DFT results

Calculations on the (11-20) surface of Rb2Mo3O9(TeO3) in P31c with r²SCAN (remark: may be polar) yield a surface energy of 0.52 J/m2.

With r²SCAN, we obtain for RaSiO3 in P212121 an electronic permittivity by r2SCAN of 2.86.

Calculations on intermetallic Na4SrPd in Cmcm with r²SCAN yield a mean ε2 of the transitions between bands from 800 to 2500 nm of 15.7, a mean absorption of a small sphere in water from 700 to 1350 nm of 5.2 μm² per μm³ and a mean absorption of a small sphere in water from 400 to 700 nm of 84.1 μm² per μm³.

Calculations on LiBeP in P63mc with ensemble Monte Carlo (on r2SCAN's valleys corrected by HSE06) yield a drift velocity of electrons at 100 kV/cm of 0.82 10⁷ cm/s.

Calculations on Ti5C4H in I4/m (spin-orbit: if heavy) with isotropic Eliashberg theory in r2SCAN yield a superconducting temperature by isotropic Eliashberg theory in r2SCAN, with any correction for spin-orbit coupling of 1.0 K.

Calculations on cesium sodium tin antimonide (CsNaSn2Sb2) in R3m with r2SCAN+rVV10 yield a formation energy of -0.38 eV/atom.

With r²SCAN, we obtain for Li2Sc2MgTi2B12 in R3m a magnetic moment of 0.00 μB/atom.

Calculations on lithium copper vanadium sulfide (Li2CuVS4) in P222 with r²SCAN yield a calculated band gap of 1.09 eV.

Calculations on TiNbO3N in P21/c with r²SCAN yield a formation energy of -2.63 eV/atom.

Calculations on titanium cobalt copper antimonide (Ti3Co2Cu2Sb4) in P-4m2 with r²SCAN yield a density of 7.14 g/cm³, an energy above competing phases of 24 meV/atom and a cohesive energy of 4.22 eV/atom.

Calculations on CaY2S3 in P-3m1 with r²SCAN yield a shear modulus of 49 GPa and a Young's modulus of 122 GPa.

In experiments on IrTe2 (C2), the volume is 23.77 Å³/atom (100 K, diffraction). Calculations on trigonal iridium ditelluride with r2SCAN+rVV10 yield a volume of 24.4 Å³/atom.

With r²SCAN, we obtain for a (113) slab of Mg5SiSb in P4/mmm a surface energy of 0.40 J/m2.

With r²SCAN, we obtain for intermetallic VRuIr6 in Fm-3m a mean ε2 of the transitions between bands from 800 to 2500 nm of 73.9, a mean absorption of a small sphere in water from 700 to 1350 nm of 2.6 μm² per μm³ and a mean absorption of a small sphere in water from 400 to 700 nm of 6.7 μm² per μm³.

With r²SCAN, we obtain for intermetallic Nb6InSn in Pm-3 a density of 8.79 g/cm³, an energy above competing phases of 20 meV/atom, a cohesive energy of 5.67 eV/atom and a states at Fermi level of 1.49 per eV per atom.

Calculations on potassium tantalum oxide (K12TaO6) in R-3 with r²SCAN yield a density of 1.84 g/cm³, an energy above competing phases of 65 meV/atom, a cohesive energy of 3.21 eV/atom and a states at Fermi level of 0.26 per eV per atom.